Formula  Space group  Case  Theory  Result  expt.
Pd<sub>6</sub>Ga<sub>2</sub>B  Fm-3m  (311) surface plane  DFT (PBEsol)  γ<sub>surf</sub> 1.53 J/m^2  -
NbPSe  Immm  -  r2SCAN+rVV10  cell volume per atom 17.5 A^3/atom  volume 17.15 Å³/atom (diffraction)
CaLaPd6  P4/mmm  -  DFT (r2SCAN)  density ρ 9.51 g/cm3; decomposition energy ΔE<sub>d</sub> (compound minus competing phases) 38 meV/atom; cohesion energy 4.50 eV/atom; DOS(E<sub>F</sub>) 0.51 per eV per atom  -
Li<sub>6</sub>TaSb<sub>17</sub>O<sub>48</sub>  C2/m  -  hybrid DFT (HSE06)  cell volume per atom 11.1 A^3/atom  -
CuGa<sub>2</sub>Al<sub>5</sub>  Cmcm  (010) surface plane, slab: large  DFT (r2SCAN)  E<sub>ads</sub>(F) from r2SCAN -0.52 eV  -
MgWN2  P63/mmc  interstitial O  DFT (r2SCAN)  binding energy of a single interstitial O atom -1.35 eV; ΔV<sub>rel</sub>(O_i) 11.6 Å3; total magnetic moment of the cell with one extra O atom relative to the pristine cell 0.00 μB  -
Lu<sub>7</sub>HfW<sub>11</sub>SbO<sub>48</sub>  P1  -  DFT (r2SCAN)  bulk modulus B<sub>0</sub> 93 GPa  -
Zr2Ag2Al  P4/mbm  (201) surface  DFT (r2SCAN)  γ<sub>surf</sub> 1.41 J/m^2  -
Ra2CeO4  I4/mmm  -  hybrid DFT (HSE06)  calculated direct gap E<sub>g</sub>^dir 4.29 eV; calculated band gap with SOC 3.86 eV  -
Ni<sub>4</sub>Zn<sub>2</sub>AlGe  P4/mmm  (100) surface plane, spin-restricted  DFT (r2SCAN)  γ<sub>surf</sub> 1.44 J/m^2  -
RhSF  P4<sub>2</sub>/mmc  (001) surface plane  DFT (r2SCAN)  γ<sub>surf</sub> 0.75 J/m^2  -
Zr<sub>36</sub>Cd<sub>15</sub>In<sub>3</sub>N<sub>19</sub>  P-6m2  -  DFT (r2SCAN)  shear modulus μ 81 GPa; modulus of elasticity 202 GPa  -